| crystal | symmetry | case | theory | remark | result | observed |
|---|---|---|---|---|---|---|
| Ru2GeSi | P21 | - | PBE0@PBE | doubtful: the k-points may have missed a band edge, or a crossing of bands | calculated min. direct gap 0.987 eV | RuSi0.5Ge0.5 (alloy, P213): band gap = 0.2 eV (electrical transport) |
| BaSe3V | No. 194 | FM state | DFT (PBEsol) | - | ΔHf -1.2 eV/atom | - |
| GaI3 | - | two-dimensional structure | r2SCAN meta-GGA | - | ionization potential (IP) 6.4 eV | - |
| InGaAsBi | Pmm2 | - | r2SCAN meta-GGA | doubtful: it includes the strain energy of another functional's geometry | ΔHf -0.2 eV/atom | - |
| Ruddlesden-Popper MnO4Sr2 | - | - | DFT (PBE) | - | largest atomic spin magnetic moment 2.454 μB | ordered moment = 2.42 μB (K2NiF4 type, for Mn, along c, neutron diffraction) |
| GeMg4O12SiSn2 | No. 146 | - | rigid-ion Morse (force field) | without LO-TO splitting | maximum zone-center phonon frequency (no LO-TO splitting) 857 cm⁻¹ | - |
| F3LiNa2 | No. 164 | (0001) plane strained biaxially by -2% | DFT (PBE) | without LO-TO splitting | maximum zone-center phonon frequency (no LO-TO splitting) 491 cm⁻¹ | - |
| HfO8Ti2Zr | No. 115 | - | DFT (PBEsol) | - | cell length a 3.475 Å; c lattice constant 10.26 Å; ρ 6.615 g cm⁻³; mean nearest-neighbour (NN) spacing 1.981 Å | - |
| C3HfTa2 | No. 71 | - | PET-OMAD-S (machine-learned potential) | - | ΔHf -0.8 eV/atom | - |
| HgTe6Zn5 | No. 8 | (100) plane strained biaxially by -1% | r2SCAN meta-GGA | - | me* 0.10 m_0 | - |
| hexagonal diamond Si | - | (0001) plane strained biaxially by -1.5% | revPBE | without LO-TO splitting | maximum zone-center phonon frequency (no LO-TO splitting) 509 cm⁻¹ | unstrained Si (4-layer polytype, P63/mmc): highest zone-centre phonon = 516 cm⁻¹ (powder, Raman at room temperature) |
| AsNb3P3Ta | No. 8 | (001) plane strained biaxially by +3% | DFT-LDA | doubtful | DOS near EF (about ±0.2 eV) 0.160 states/eV per atom | - |
| GaAl3N4 | P3m1 | +1.6% uniaxial strain along [0001], other dimensions held | DFT-LDA | without LO-TO splitting | maximum zone-center phonon frequency (no LO-TO splitting) 807 cm⁻¹ | - |
| Nb2S5 | No. 10 | - | DFT (PBEsol) | - | d_avg (S site to first-shell neighbours) 2.406 Å | - |
| AgAu3O2 | No. 166 | - | DFT (PBEsol) | - | Debye temperature ΘD from the average sound velocity 122.0 K | - |
| Al3N7Sc4 | No. 166 | R-3m ordered phase, 14% dissimilar pairs | DFT (PBEsol) | - | ΔHf -1.7 eV/atom | - |
| AlCoTaTi | No. 47 | - | DFT (PBE) | - | ΔHf -0.2 eV/atom | - |
| Nb2O10SbTa | No. 99 | - | DFT (PBEsol) | - | cell length a 5.266 Å; c lattice constant 9.426 Å; ρ 4.120 g cm⁻³; mean nearest-neighbour (NN) spacing 1.901 Å | - |
| B2N3Sc | No. 8 | (001) plane strained biaxially by +1.5% | DFT (PBE) | - | E_strain 3.844 meV per atom; average of the two in-plane principal stresses (tension taken as positive) 4.838 GPa | - |
| Ge4SSe3 | No. 26 | -3% [100] uniaxial strain, lateral dimensions fixed | DFT-LDA | - | calculated min. direct gap 0.592 eV | - |
| S8Se2Sn5 | No. 164 | - | PBE+D3(BJ) | - | directional harmonic mean hole mass ⟨1/mh*⟩⁻¹ 0.454 m_0 | - |
| Au2BrCl | No. 109 | - | PBE+D3(BJ) | - | ΔHf -0.2 eV/atom | - |
| HgIn4MgS8 | No. 216 | (110) plane strained biaxially by +4.5% | r2SCAN meta-GGA | - | ρ 4.601 g cm⁻³; mean nearest-neighbour (NN) spacing 2.598 Å; shortest Mg nearest-neighbour distance 2.513 Å; distance from Mg to its farthest first-shell neighbor 2.608 Å; relative change in the (110) interplanar spacing -3.335 % | - |
| PdPt3Si4 | No. 6 | (010) plane strained biaxially by +0.75% | DFT-LDA | - | distance from Pt to its farthest first-shell neighbor 2.910 Å; relative change in the (010) interplanar spacing -0.960 % | - |